Calculated properties

According to PET-OMAD-S (machine-learned potential), D022 vanadium trialuminide in I4/mmm has a Hill shear modulus of 91.05 GPa, a polycrystalline Young's modulus (Hill) of 216.1 GPa, an elastic tensor component C11 of 217.0 GPa, an elastic tensor component C12 of 92.65 GPa, an elastic tensor component C13 of 42.11 GPa and an elastic tensor component C33 of 247.5 GPa.
According to Tersoff (force field), alpha-quartz silicon dioxide in P3_121 (biaxial ε_∥ = +1%, (0001) plane) has a mean atomic volume of 13.9 Å³/atom. Experiment gives unstrained SiO2 (P3221) a volume of 12.55 Å³/atom (diffraction).